Calculated properties

PtSe2 (R-3m), 2D form, 3-layer / HSE12s / calculated smallest direct gap 1.474 eV
TlBr (P63/mmc), (10-10) surface, 11.6 Å film / GW (G0W0 from r²SCAN) / calculated smallest direct gap 4.447 eV; vs experiment: bulk TlBr (Pm-3m): smallest direct gap 3.05 eV (optical)
Ga2Al3P4As (Imm2) / HSE06 / calculated smallest direct gap 2.293 eV
CuGaSTe (Cc) / HSE12s / calculated smallest direct gap 1.855 eV
Ti2FePtSb2 (I-42d) / HISS / calculated smallest direct gap 1.681 eV / hole mass (harmonic mean over directions) 0.543 m_e
Mg3Hf2TiN6 (C2/m), (100) surface, 19.8 Å film / HSEsol / calculated smallest direct gap 1.873 eV
PdSnSe4 (P2/m), 2D form, 2-layer / TM / calculated smallest direct gap 0.746 eV
BaLaAgS3 (P2_1/m) / HSE06 / calculated smallest direct gap 2.370 eV
Sc2Se3 (Fddd), (010) surface, 5.4 Å film / PBEsol / calculated smallest direct gap 1.268 eV; vs experiment: bulk Sc2Se3 (Fddd): band gap 2.13 eV
Na3TaS4 (I-42m), (100)-oriented surface, film thickness 9.2 Å / r²SCAN / calculated smallest direct gap 1.969 eV
InSbSe (Pm) / HSE06+D3 / calculated smallest direct gap 1.716 eV
Mg2Zn3S2Te3 (R3m), (11-20) surface, 4.2 Å film / HSE06 / calculated smallest direct gap 3.572 eV
GaTe (R-3m), 2D form, 2-layer / r²SCAN / calculated smallest direct gap 1.598 eV; vs experiment: GaTe (P63/mmc): smallest direct gap 1.45 eV (film, optical transmission)
BaTlAs (P3m1), (11-20)-oriented surface, film thickness 6.9 Å / r²SCAN+D4 / calculated smallest direct gap 0.950 eV
In4AlP4Sb (I-4m2) / HSEsol+SOC / calculated smallest direct gap 0.817 eV
TaO2 (P21/c), (001) surface, 5.1 Å film / HSE06 / calculated smallest direct gap 1.630 eV; vs experiment: TaO2 (P42/mnm): band gap 0.3 eV (film, spectroscopic ellipsometry)